HfZrAuAg (P4mm) by GAM -> electronic DOS in a window of about ±0.2 eV centered on the Fermi energy 0.561 states/eV per atom, Fermi-surface average of v$_F$ 4.441 10⁵ m/s, Drude plasma energy ħω_p averaged over directions 4.071 eV, ω$_p$ (basal plane) 4.268 eV, c-axis unscreened plasma energy 3.644 eV, product of resistivity and electron mean free path, averaged over directions 14.59 10⁻¹⁶ Ω m²
AlB$_4$P$_4$Sb (I-4) by HSE06 -> calculated direct gap E$_g$,dir 2.410 eV
magnesium scandium hafnium oxide MgSc$_2$HfO$_6$ (R-3) by PBEsol -> atomic volume 12.0 Å³/atom
PbIn2S2Te2 (R3m) by optB88-vdW -> electronic DOS in a window of about ±0.2 eV centered on the Fermi energy 0.348 states/eV per atom
antiperovskite PdCu$_3$N by r2SCAN -> atomic volume 11.4 Å³/atom
Al$_4$CO$_4$ (Cmc2$_1$) by HSE06 -> atomic volume 12.4 Å³/atom [experimental value: volume = 12.46 Å³/atom (diffraction)]
Na$_2$SiTeO$_6$ (R3) by r2SCAN -> calculated density 4.348 g/cm³, average nearest-neighbor distance 1.911 Å, length of lattice vector a 4.982 Å, c lattice constant 15.87 Å, average distance from the Na site to the atoms in its nearest-neighbour shell 2.332 Å
FeF4 (Cmmm) by SCAN+rVV10 (remark: not the ground state) -> largest local spin magnetic moment μ$_{spin}$ 3.343 Bohr magnetons